crystal; space group; system; theory; remark; result; experiment
tetragonal HfV2N; P4/nmm; -; PBEsol+DMFT; -; "largest local d moment surviving at long times in the paramagnet 0.448 μB; largest instantaneous d-electron local moment 1.932 μB; QP mass enhancement 1.346"; -
fluorite-type PtSn2; -; -; HSE12s+SOC; -; average volume per atom 22.3 Å3/atom; volume = 22.19 Å³/atom (diffraction)
cubic RuCuGaAl; F-43m; in the RuPdGaAl lattice; HSE03; -; theoretical energy band gap 0.00 eV; -
CaRuCoAs2; I-4m2; -; BEEF-vdW; -; formation energy per atom -0.55 eV/atom; -
AuAgCl6; R-3; -; DFT (LDA); -; minimum optical phonon frequency ω_min at the Γ point (imaginary modes negative) 52.30 cm-1; -
TiSeHI; R3m; -; DFT (r2SCAN); doubtful: it includes the strain energy of another functional's geometry; formation energy per atom -0.84 eV/atom; -
monoclinic ordered Sn0.1Si0.3Ge0.6; Cm; -; r2SCAN-L; doubtful: it includes the strain energy of another functional's geometry; formation energy per atom 0.05 eV/atom; -
2H-AlN; -; +3% [1-100]/[11-20] shear strain; DFT (PBEsol); -; theoretical lowest direct bandgap 4.069 eV; unstrained AlN (2H, P63mc): band gap = 6.2 eV (300 K)
tetragonal LaNi2Ga2; I4/mmm; -; optPBE-vdW; -; formation energy per atom -0.55 eV/atom; -
monoclinic Ge6S5Se; C2/m; -; hybrid DFT (HSE06); doubtful: the gap is so narrow that the bands may be crossed or inverted; theoretical energy band gap 0.14 eV; -
trigonal HfSnS2Se2; P-3m1; (0001) in-plane biaxial strain of -0.5%; rev-vdW-DF2; doubtful: the gap is so narrow that the bands may be crossed or inverted; theoretical lowest direct bandgap 0.918 eV; -
cubic NaCu2; Fd-3m; -; HISS; -; minimum optical phonon frequency ω_min at the Γ point (imaginary modes negative) 114.2 cm-1; -
hexagonal MoSiB4; P6/mmm; -; hybrid DFT (HSE06); doubtful: it includes the strain energy of another functional's geometry; formation energy per atom 0.19 eV/atom; -
monoclinic Mo3Ru; P2/m; -; hybrid DFT (HSE06); -; "electronic density of states near the Fermi level (within about 0.2 eV) 0.694 states/eV per atom; average Fermi velocity 5.496 10⁵ m/s"; -
tetragonal ordered InAs0.8Sb0.2; I-4m2; +0.8% [001] uniaxial strain; DFT (PBEsol); without LO-TO splitting; highest Γ-point phonon frequency 217 cm-1; -
rhombohedral V4Mo; R-3m; under 16 GPa; DFT (PBEsol); without LO-TO splitting; highest Γ-point phonon frequency 299 cm-1; -